- SnIrZrLi (space group F-43m, #216): mBEEF volume 16.4 Å³ per atom
- PdNbHf (space group P4/nmm, #129): hybrid DFT (HSE06) formation energy -0.51 eV per atom
- AgScRb2Cl6 (space group Fm-3m, #225): SCAN0 volume 27.5 Å³ per atom
- Na2In2S3Se (space group C2): r2SCANh computed smallest direct gap 2.965 eV; vs experiment: NaInS1.5Se0.5 (alloy, R-3m): band gap = 2.89 eV (optical reflectance)
- AlIn5P4As2 (space group P3m1, #156): DD-RSH-CAM computed band gap 1.25 eV
- Pt2TaS3Se3 (space group P3m1, #156), ε_[1-100] = -1.6%, uniaxial: DFT-LDA density of states within about 0.2 eV of the Fermi level 0.253 states/eV per atom
- LaO2 (space group C2/m, #12): HSE12 volume 15.3 Å³ per atom
- In2TeS (space group Pmn2_1, #31), ε_[001] = -1%, uniaxial: DFT (PBEsol) (remark: doubtful: it relaxed to a cell whose proportions differ from the given one's by over 8%) energy relative to the unstrained cell 0.681 meV/atom, uniaxial stress, positive in tension -0.794 GPa
- NiIrMo2 (space group Pmm2, #25): HISS (remark: without LO-TO splitting) highest zone-center phonon 238 cm⁻¹
- AgLiPdY3 (space group I4/mmm, #139): DFT-LDA (remark: doubtful: it includes the strain energy of another functional's geometry) energy of mixing from Y3PdAg2 and Y3PdLi2 in the P4/mmm structure -23.83 meV/atom
- La6As3PSe2 (space group C2, #5): DFT (r2SCAN) density of states within about 0.4 eV of the Fermi level 0.341 states/eV per atom, highest zone-centre vibration of the computed cell 234.7 cm⁻¹, energy of mixing from La3As2Se and La3P2Se in the Immm structure 0.957 meV/atom
- GaIn3As3Sb (space group Pm, #6), ε_[001] = +0.75%, uniaxial: hybrid DFT (HSE06) volume 28.8 Å³ per atom
- Li2Cs3I5 (space group Imm2, #44): optB88-vdW computed band gap 3.64 eV
- Hg3Se2Te (space group Imm2, #44): PET-MAD-S 1.6 (machine-learned potential) volume 31.6 Å³ per atom
- KI2 (space group R-3m): DFT (r2SCAN) density 2.863 g/cm³, mean distance to the nearest neighbour 3.207 Å, lattice constant a 5.641 Å, lattice constant c 36.98 Å, mean distance from the I site to its first shell of neighbours 3.092 Å
- Cd2HgO3 (space group R-3m): hybrid DFT (HSE06) computed smallest direct gap 1.541 eV